Calculated properties

K2NaIrH6 (#225)
functional: DSH
calculated smallest direct gap: 5.925 eV

In4AlAs5 (I-4m2), on the lattice of In4AlP5
functional: HSE06
calculated smallest direct gap: 1.398 eV

Cu2MgSnS4 (I-4)
functional: HSE06
calculated smallest direct gap: 1.505 eV
measured: Cu2MgSnS4 (I-4): band gap 1.55 eV (film, optical absorption)

ZnTiO3 (#2)
functional: HSEsol
calculated smallest direct gap: 4.940 eV
measured: ZnTiO3 (R-3): band gap 3.1 eV

SrGaAlTe4 (#125)
functional: DD-r2SCANH+SOC
calculated smallest direct gap: 1.758 eV

Sr2GeI6 (#166)
functional: optPBE-vdW
calculated smallest direct gap: 2.047 eV

HfZrSnS6 (#8)
functional: evGW0@PBEsol
calculated smallest direct gap: 2.274 eV

Mg2CuAlSe4 (#121)
functional: HSE06
calculated smallest direct gap: 2.717 eV